HSE06 + SOC run on ordered Ba1.5Sr0.5Ge (Ibam, no. 72), electron carriers finished: (S²σ/τ)_max at T = 300 K = 5.1 ×10¹⁰ W/(m K² s), (S²σ/τ)_max at T = 600 K = 18 ×10¹⁰ W/(m K² s), (S²σ/τ)_max at T = 900 K = 30 ×10¹⁰ W/(m K² s)
PBEsol + SOC run on ZrTi3Sb2P2 (P3m1) finished: ħω_ph at 50% of cumulative ρ(77 K) = 19 meV
DFT-r2SCAN run on STi2 (Pnnm, no. 58) (remark: without LO-TO splitting) finished: top zone-centre optical mode = 405 cm^-1
DFT-HSE06 run on CsF7Rb2Si (P4/mbm, no. 127) finished: ε_inf = 2.04, refractive index = 1.43, birefringence Δn = 0.010, R (below E_g) = 0.031, high-frequency polarizability α_∞ = 11.6 Å³ per formula unit
HSE06 + SOC run on AsBiSe3 (P21/m, no. 11) finished: intrinsic σ/τ along the most conductive axis at 600 K = 0.020 ×10¹⁸ per Ω m s, intrinsic σ/τ along the most conductive axis at 900 K = 0.28 ×10¹⁸ per Ω m s, second-largest principal value of intrinsic σ/τ at 600 K = 0.0068 ×10¹⁸ per Ω m s, second-largest principal value of intrinsic σ/τ at 900 K = 0.12 ×10¹⁸ per Ω m s, undoped electrical conductivity over relaxation time along the third principal axis at 600 K = 0.0028 ×10¹⁸ per Ω m s, undoped electrical conductivity over relaxation time along the third principal axis at 900 K = 0.043 ×10¹⁸ per Ω m s
r²SCAN + SOC run on ZnSiN2 (I-42d), holes finished: Seebeck coefficient at 900 K and a carrier concentration of 1e+18 cm⁻³ = 841 μV/K, Seebeck coefficient at 900 K and a carrier concentration of 1e+19 cm⁻³ = 643 μV/K, Seebeck coefficient at 900 K and a carrier concentration of 1e+20 cm⁻³ = 446 μV/K, Seebeck coefficient at 900 K and a carrier concentration of 1e+21 cm⁻³ = 256 μV/K
r²SCAN+U run on FeO6ScTe (P42nm, no. 102), at 600 kelvin finished: Λ_median of heat-carrying phonons = 26 nm, median speed of heat-carrying phonons = 3.9 km/s, median relaxation time of heat-carrying phonons = 5.4 ps
DFT-r2SCAN run on α-P2Zn finished: ordinary index of refraction n_o (E ⊥ c) = 3.043, refractive index for light polarized along the c axis = 2.927; vs lab value: refractive index = 3.28 (single crystal, at 632.8 nm, in the basal plane, 293 K), refractive index = 3.115 (single crystal, at 632.8 nm, along c, 293 K)
HSE06 + SOC run on ordered Sr0.5Ca0.5P (P-62m, no. 189) finished: intrinsic carrier density at 600 K = 1.1e+15 per cm³, intrinsic carrier density at 900 K = 1e+17 per cm³
r²SCAN+rVV10 run on PtSnSe4 (C2/m) finished: average on-site force constant of Pt = 293 N/m, average on-site force constant of Sn = 159 N/m, average on-site force constant of Se = 132 N/m
DFT-r2SCAN run on BeCdO2 (Pna21, no. 33) (remark: signs depend on the cell's orientation) finished: piezoelectric constant e15 = -0.60 C m⁻², piezoelectric constant e24 = -0.46 C m⁻², piezoelectric constant e31 = -0.46 C m⁻², piezoelectric constant e32 = -0.78 C m⁻², piezoelectric constant e33 = 1.14 C m⁻²
HSE06 + SOC run on C3H4AgN3 (Pna21, no. 33), holes finished: (S²σ/τ)_max at T = 300 K = 9.2 ×10¹⁰ W/(m K² s), (S²σ/τ)_max at T = 600 K = 8.7 ×10¹⁰ W/(m K² s), (S²σ/τ)_max at T = 900 K = 8.4 ×10¹⁰ W/(m K² s)